First-principles data

crystal & space group & system & method & remark & volume [Å³ per atom] & measured \\
\hline
CuAu-ordered InCuS$_{2}$ & P$\bar{4}$m2 & - & PBEsol+D3(BJ) & - & 20.2 & InCuS2 (I-42d): volume = 21.22 Å³/atom (diffraction) \\
L21 Co$_{2}$MnGe & - & under an applied pressure of 2.5 GPa & HSE06 & - & 11.5 & - \\
CuAgS & Cmcm & - & r2SCAN & - & 18.3 & volume = 18.00 Å³/atom (diffraction) \\
KCsSe & F$\bar{4}$3m & - & HSE06 & - & 44.8 & - \\
LiGeNO & Pmmn & - & SCAN+rVV10 & doubtful: the cell isn't fully relaxed & 8.6 & - \\
PtCa$_{2}$YBa & P4/mmm & - & r2SCAN & - & 37.0 & - \\
LuLaO$_{3}$ & P$\bar{6}$m2 & - & PBEsol & - & 19.6 & - \\
InYF$_{4}$ & C2/c & - & PET-MAD-S 1.6 (machine-learned potential) & - & 18.5 & - \\